{"formula": "IrCoCu4Al6", "sg": "No. 10", "xc": "DFT-PBEsol", "mean density of states in a window of roughly ±0.4 eV centred on EF [states/eV per atom]": 0.349}
{"formula": "LiInO2", "sg": "No. 129", "xc": "DFT (LDA)", "electron effective mass [m0]": 0.42}
{"formula": "monoclinic ZrO2", "xc": "HSE06@PBE", "computed VBM–CBM gap [eV]": 5.56, "measured": "band gap 5.5 eV"}
{"formula": "Ga2PSb", "sg": "No. 115", "case": "in the unit cell of Ga2AsSb", "xc": "SevenNet-l3i5 (machine-learned potential)", "Voigt–Reuss–Hill shear modulus [GPa]": 27.78, "isotropic Young's modulus in the Voigt–Reuss–Hill (VRH) scheme [GPa]": 67.52, "elastic stiffness coefficient c11 [GPa]": 79.70, "elastic stiffness coefficient c12 [GPa]": 18.01, "elastic stiffness coefficient c13 [GPa]": 24.54, "elastic stiffness coefficient c33 [GPa]": 63.06}